- cubic Rh3MgB [Pm-3m, #221]: r²SCAN+rVV10 shear elastic modulus 109 GPa, E-modulus 277 GPa
- monoclinic K2BaO4 [C2/m, #12]: hybrid DFT (HSE06) net spin moment 0.00 μ_B/atom
- hexagonal Re3TiN2 [P63/mmc, #194], rich: N: DFT (r2SCAN) surface energy of the most stable facet and termination in the N-rich limit 1.53 J/m², electron work function for the energetically most favorable surface orientation and termination in the nitrogen-rich limit 5.75 eV
- rhombohedral IrBa4O6 [R-3c, #167]: r²SCAN+rVV10, with faces that a learned potential relaxed and DFT didn't energy of formation of a 5 nm nanocrystal based on surface slabs optimised with an ML potential instead of DFT -2.322 eV atom⁻¹
- tetragonal SnGe2O6 [P42/mnm, #136]: r²SCAN+U net spin moment 0.00 μ_B/atom
- monoclinic HgBi2O4 [C2/m, #12]: r²SCAN+D4 shear elastic modulus 23 GPa, E-modulus 58 GPa
- HfZrC [F-43m], (100) surface: DFT (r2SCAN) work function φ 3.57 eV
- monoclinic In5Pt2Hf4 [P2/m, #10]: DFT (r2SCAN) shear elastic modulus 54 GPa, E-modulus 139 GPa
- monoclinic MgCu2SiSe2S2 [C2, #5]: DFT (r2SCAN) net spin moment 0.00 μ_B/atom
- orthorhombic TbCsTeCl2 [Pnma, #62]: r²SCAN+rVV10 electron effective mass 0.76 m₀
- monoclinic ZrZnK2Se4 [Cm, #8]: r²SCAN+rVV10 shear elastic modulus 22 GPa, E-modulus 57 GPa
- LiSbO3 [Pnna]: r²SCAN+rVV10 volume per atom 10.7 Å³ per atom; vs measured: volume 10.78 Å³/atom (diffraction)
- RaTiN2 [P4/nmm], (001) surface: HSE06, as a correction to r²SCAN+rVV10 IP (HSE06) 1.46 eV, E_vac − EC (HSE06) -0.03 eV
- hexagonal SnZr4B2N2 [P-6m2, #187]: DFT (PBEsol) volume per atom 13.4 Å³ per atom
- MgZnO2 [P4/mmm]: hybrid DFT (HSE06) theoretical smallest direct band-gap energy Eg,dir 4.71 eV; vs measured: MgZnO2 (alloy, P63mc): band gap 4.5 eV (film)
- orthorhombic Ir3K2Ge2As [Cmcm, #63]: DFT (r2SCAN) volume per atom 22.6 Å³ per atom
- trigonal Hf2CSb2 [P-3m1, #164]: DFT (r2SCAN) net spin moment 0.00 μ_B/atom
- trigonal Nb2MnCo2NiO9 [P-3, #147]: r²SCAN+rVV10 D_calc 5.79 g/cm^3, decomposition energy (negative if stable) 56 meV atom⁻¹, cohesive energy Ec 5.95 eV atom⁻¹
- rhombohedral Al8Hf3Sc [R3m, #160]: r²SCAN, from the Fermi surface average unscreened plasma frequency 2.50 eV
- MoIrPt2 [C2/m]: DFT (r2SCAN) D_calc 18.82 g/cm^3, cohesive energy Ec 6.29 eV atom⁻¹, electronic DOS g(EF) 0.628 per eV per atom
- monoclinic Al2OsFeTa2 (021) [P21/m, #11]: DFT (r2SCAN) specific surface energy 2.84 J/m²
- monoclinic Cs2GeTe3 [C2/m, #12]: r²SCAN+rVV10 shear elastic modulus 4 GPa, E-modulus 11 GPa
- Ge3Si [P3m1], (11-20) surface: DFT (r2SCAN) specific surface energy 1.12 J/m²
- trigonal Au14Ba13As14 (10-11) [P-3, #147]: DFT (r2SCAN) specific surface energy 0.59 J/m²
- Hf6Ge7Se7 [P4/nmm]: r²SCAN+rVV10 volume per atom 19.0 Å³ per atom
- NiRhBi4 [P2/m], (10-1) surface, no spin: r²SCAN+rVV10 work function φ 4.13 eV
- GaAl2Sb3 [Imm2]: r²SCAN+rVV10 net spin moment 0.00 μ_B/atom
- rhombohedral Co3MnNbSi [R3m, #160]: DFT (r2SCAN) D_calc 7.90 g/cm^3, decomposition energy (negative if stable) 76 meV atom⁻¹, cohesive energy Ec 5.08 eV atom⁻¹, electronic DOS g(EF) 0.44 per eV per atom
- CrC7O5NHF2 [P-1]: hybrid DFT (HSE06) theoretical smallest direct band-gap energy Eg,dir 4.61 eV
- cubic TiSr2GeO6 [Fm-3m, #225]: hybrid DFT (HSE06) theoretical energy gap 4.40 eV
- cubic Pt21Ru3Y8 [Fm-3m, #225]: DFT (r2SCAN) formation energy from the elements -0.91 eV atom⁻¹
- orthorhombic Sr4SiTeSe [I212121, #24]: evGW0 theoretical energy gap 1.74 eV